With MACE-MPA-0+D3(BJ) (machine-learned potential), we obtain for Mg2Cd2CaZnSe6 (Cm) a G_VRH of 10.80 GPa, a Hill-averaged Young's modulus of 30.02 GPa, a Poisson's ratio (Hill) of 0.390, a longitudinal wave velocity of the polycrystalline aggregate of 3.756 km/s, a S-wave velocity of the polycrystalline material of 1.594 km/s and an elastic Debye temperature θD of 177.2 K.
Measurements on CoO (fcc, Fm-3m) find a density of 6.45 g/cm³. Calculations on CoO (P42/mmc) with DFT (PBEsol) yield a mass density of 6.772 g/cc, an avg. NN distance rNN of 1.854 angstrom, a lattice parameter a of 2.674 angstrom, a length of lattice vector c of 5.140 angstrom and an average distance from the Co site to its 4 nearest neighbors of 1.854 angstrom.
Experiment gives SrCoO2.5 (Ima2) an ordered moment of 3.12 μB (for Co, give or take 0.13, the larger of two, on the octahedral site, at 10 K, by neutron diffraction, on a powder). With LDA+U, we obtain for Sr2Co2O5 (P4/mmm, no. 123) (ferromagnetic order) a N(E) within ~0.2 eV of EF of 0.412 states/eV per atom, a spin polarisation near the Fermi level of -86.58 % and a largest atomic spin magnetic moment of 2.762 μ_B.
Calculations on Pt3GeSi (Cmcm, no. 63) with MACE-MPA-0 (machine-learned potential) yield an atomic volume of 15.7 Å^3/atom.